crystal  space group  case  functional  remark  result  observed
HfVS₃Se  P3m1, #156  -  LDA  -  ΔH_f -1.28 eV per atom  -
Cd₂TeSe  P4̄m2, #115  (110)-plane biaxial strain: -1.2%  r2SCAN  -  lattice constant a 4.505 Å; c-axis lattice parameter 6.248 Å; calculated density 5.650 g/cm3; mean nearest-neighbor separation 2.711 Å; shortest bond length from Se to its first coordination sphere 2.678 Å; first-shell Se bond distance (max.) 2.678 Å  -
In₂Ga₂AlSb₅  R3m, #160  -  PET-OMat-S (machine-learned potential)  without LO-TO splitting  top zone-centre optical mode 302 1/cm  -
δ-niobium nitride  -  -  rev-vdW-DF2  -  mean Fermi speed 8.621 10⁵ m/s  -
Ba₂TaRuO₆  P4/mmm, #123  -  r2SCAN  -  mean atomic volume 13.4 Å³/atom  -
magnesium germanium nitride  P3m1, #156  -  RPBE  -  ΔH_f -0.31 eV per atom  -
platinum disulfide  P3̄m1, #164  under uniaxial strain of +2% in the [11̄00] direction  GFN1-xTB (tight binding)  without LO-TO splitting  top zone-centre optical mode 451 1/cm  PtS2 (P-3m1): highest zone-centre phonon 343 cm⁻¹ (film, Raman)
ZrSi₄Ge₅  Imm2, #44  -  PBE  -  mean atomic volume 24.0 Å³/atom  -
Al4P3Sb  Amm2  -  PBE  without LO-TO splitting  top zone-centre optical mode 418 1/cm  -
Pt₂CdSe₃  P3̄m1, #164  -  LDA  -  DOS near E_F (about ±0.4 eV) 0.158 states/eV per atom  -
CdCr2As2O10  Fddd  -  PBE+U  -  mean atomic volume 12.1 Å³/atom  -
cubic potassium hexabromorhenate  Fm3̄m, #225  -  PBE  not the ground state  ΔH_f -1.07 eV per atom  formation enthalpy -1036 kJ/mol (single crystal, 298 K)
Ga₅P₃As₂  R3m, #160  (0001)-plane biaxial strain: -2.25%  GFN1-xTB (tight binding)  -  mean atomic volume 22.3 Å³/atom  -
HfSnSi₂O₈  I4̄m2, #119  -  PBE  -  ΔH_f -2.59 eV per atom  -
In₂Ga₂SSe₃  P3m1, #156  (0001)-plane biaxial strain: +1%  r2SCAN+D3(BJ)  -  mean atomic volume 26.5 Å³/atom  -
Tl₂PbSnI₆  P4/mmm, #123  -  r2SCAN+rVV10  -  mean atomic volume 46.8 Å³/atom  -
InGaAlSb3  P3m1  -  PBEsol  -  lowest optical phonon frequency at Γ (imaginary shown as negative) 34.24 1/cm  -
Sr₂HfSnO₆  P4/mmm, #123  under 9 GPa  PET-MAD-S 1.6 (machine-learned potential)  -  mean atomic volume 13.0 Å³/atom  -
VSi₅C₆  P4̄m2, #115  -  GFN1-xTB (tight binding)  -  bulk modulus K 174 GPa  -
Cs2ZrI6  Fm-3m  -  AM05  -  calculated bandgap 1.69 eV  -
LuYO3  P3m1  on the lattice of LaYO3  mBJ  -  calculated smallest valence-to-conduction band gap at the same k-point 5.715 eV  -
NbZr₂Mo₃N₆  P3m1, #156  -  PBE  -  lattice constant a 3.205 Å; c-axis lattice parameter 14.86 Å; calculated density 8.130 g/cm3; mean nearest-neighbor separation 2.179 Å  -
Sn2S3Se  Imm2  +1.2% uniaxial strain along [100]  r2SCAN  -  strain energy E_s 0.769 meV atom⁻¹; axial stress under uniaxial loading (tensile positive) 0.877 GPa  -
wurtzite ZnTe  P63mc  -  PBEsol+D3(BJ)  -  isotropic shear modulus μ (Hill approximation) 19.92 GPa; Hill Young's modulus E_H 53.24 GPa; C11 83.62 GPa; C12 44.80 GPa; C13 33.70 GPa  ZnTe (F-43m): shear modulus 23.5 GPa, Young's modulus 61.1 GPa